Simulation summary

Hf<sub>2</sub>ZrSn<sub>3</sub>Se<sub>12</sub>, free-standing 2D crystal
functional: GGA-PBEsol
vacuum work function: 5.91 eV

Nb<sub>2</sub>C (space group P-3m1), S<sub>C</sub> defect, 16.7% S-doped
functional: PW91
D(E) averaged from about 0.4 eV below to about 0.4 eV above E<sub>F</sub>: 0.491 states/eV per atom

WMoSe<sub>4</sub> (space group Pmma)
functional: SevenNet-0+D3(BJ) (machine-learned potential)
mean atomic volume: 20.1 Å³ per atom

BaHgPb(001) slab (space group C2/m), 18.3 Å thin film
functional: GGA-PBE
vacuum work function: 2.78 eV

Pd (space group Fm-3m)
functional: r²SCAN
D(E) averaged from about 0.2 eV below to about 0.2 eV above E<sub>F</sub>: 2.045 states/eV per atom
average band velocity magnitude at E<sub>F</sub>: 2.923 10⁵ m/s

periclase (MgO), (110)-oriented surface, 11.9 Å thin film
functional: r²SCAN
remark: doubtful: it includes the strain energy of another functional's geometry
E<sub>surf</sub>: 2.50 J/m^2
measured: MgO (Fm-3m): surface energy 1.2 J/m² (298 K)

hexagonal InGaO<sub>3</sub>
functional: LDA
mean atomic volume: 11.2 Å³ per atom
measured: volume 11.42 Å³/atom (diffraction)

AlNbO<sub>4</sub> (space group Pbcn), Sn<sub>Al</sub> defect, site fraction 1/8
functional: r²SCAN
total spin magnetic moment of the cell: 1 μB
largest on-site spin moment: 0.353 μB

InN, film with its surfaces parallel to the (10-10) planes, ~12 Å thick, outermost In replaced by Sc
functional: GGA-PBEsol
electron affinity (EA): 2.94 eV

Hg<sub>5</sub>Se<sub>4</sub>Te (space group I-4m2)
functional: r²SCAN
mean atomic volume: 30.8 Å³ per atom

Zr<sub>2</sub>Ir(101) slab (space group I4/mcm), 6.4 Å thin film
functional: LDA
D(E) averaged from about 0.2 eV below to about 0.2 eV above E<sub>F</sub>: 1.211 states/eV per atom

CoCu<sub>4</sub>(100) slab (space group C2/m), 14.6 Å thin film
functional: GGA-PBE
theoretical band gap E<sub>g</sub>: 0.00 eV

fluorite-type NiSi<sub>2</sub>(110) slab, 5.7 Å thin film
functional: r²SCAN
vacuum work function: 5.08 eV
measured: NiSi2 (Fm-3m): work function 5.03 eV

K<sub>2</sub>AgBi (space group Cmcm)
functional: WC
remark: doubtful: it includes the strain energy of another functional's geometry
formation energy: -0.31 eV/atom

HfSi(10-10) slab (space group P6<sub>3</sub>/mmc), 12.9 Å thin film
functional: GGA-PBEsol
vacuum work function: 4.55 eV

Ca2SrPBi, (110) film, about 9 Å thick (on the ordered crystal's own axes), with Sb for the outermost Bi
functional: GGA-PBE
electron affinity (EA): 3.22 eV

Zn3Tl3AlGa2O12 (space group Cm)
functional: GGA-PBE
density: 7.345 g/cm³
mean NN distance: 1.998 angstrom
cell length a: 5.900 angstrom
lattice parameter b: 10.22 angstrom
lattice parameter c: 8.974 angstrom
lattice angle β of the conventional cell: 102.7 °

Au2O3 (space group Fdd2), (010) surface, 6.4 Å film
functional: r²SCAN
theoretical band gap E<sub>g</sub>: 0.34 eV

Ca<sub>2</sub>Si(111) slab (space group Fm-3m), 16.6 Å thin film
functional: PET-OMAD-S (machine-learned potential)
E<sub>surf</sub>: 0.49 J/m^2

PdAgCuIn(11-20) slab (space group P3m1), 6.1 Å thin film
functional: PET-OMat-S (machine-learned potential)
E<sub>surf</sub>: 0.69 J/m^2

Ca<sub>2</sub>Si<sub>2</sub>P<sub>3</sub>Br<sub>3</sub> (space group Cm)
functional: TPSS
theoretical band gap E<sub>g</sub>: 0.00 eV

NaScSi<sub>2</sub>O<sub>6</sub> pyroxene
functional: MACE-MPA-0 (machine-learned potential)
formation energy: -3.06 eV/atom

Li<sub>2</sub>TaNbO<sub>6</sub> (space group Fm-3m)
functional: SevenNet-l3i5 (machine-learned potential)
formation energy: -2.44 eV/atom

CsTlClI(110) slab (space group P4mm), 13.7 Å thin film
functional: LDA
remark: doubtful: it includes the strain energy of another functional's geometry
E<sub>surf</sub>: 0.13 J/m^2

BiSb<sub>3</sub>Se<sub>4</sub>Te<sub>2</sub> (space group Pm), free-standing 2D crystal, thickness 1 layer
functional: PBE+D3(BJ)
remark: doubtful
orientationally averaged effective hole mass (harmonic average): 0.826 m_e

PtAs(11-20) slab (space group P6<sub>3</sub>/mmc), 7.8 Å thin film
functional: LDA
remark: doubtful
D(E) averaged from about 0.4 eV below to about 0.4 eV above E<sub>F</sub>: 0.377 states/eV per atom

ZnAl<sub>2</sub> (space group P-3m1), C<sub>i</sub><sup>×</sup> defect, supercell size: 24 atoms
functional: LDA
D(E) averaged from about 0.4 eV below to about 0.4 eV above E<sub>F</sub>: 0.310 states/eV per atom

WMoS<sub>2</sub>Se<sub>2</sub> (space group Pm), free-standing 2D crystal, 2-layer
functional: MS2
theoretical band gap E<sub>g</sub>: 0.95 eV
measured: WMoS2Se2 (alloy, P63/mmc): optical gap 1.74 eV (nanostructure, UV-Vis absorbance)

monoclinic KO3Cl (space group P21/m), (010) surface, 5.6 Å film
functional: revTPSS
valence band maximum below the vacuum level: 6.91 eV

beta-HgS (space group F-43m), V<sub>Hg</sub><sup>×</sup> defect, supercell size: 32 atoms
functional: r²SCAN+D3(BJ)
total spin magnetic moment of the cell: 0.002 μB
largest on-site spin moment: 0.000 μB

Cs<sub>2</sub>SeBr<sub>6</sub>(111) slab (space group Fm-3m), 18.5 Å thin film
functional: PET-MAD-S 1.6 (machine-learned potential)
E<sub>surf</sub>: 0.08 J/m^2

K2BiSbF12 (space group Cmmm)
functional: SevenNet-0 (machine-learned potential)
formation energy: -2.36 eV/atom